In experiments on GaN (P63mc), the volume is 11.52 Å³/atom (diffraction). MS2 predicts that wurtzite GaN has a volume per atom of 11.8 Å^3/atom.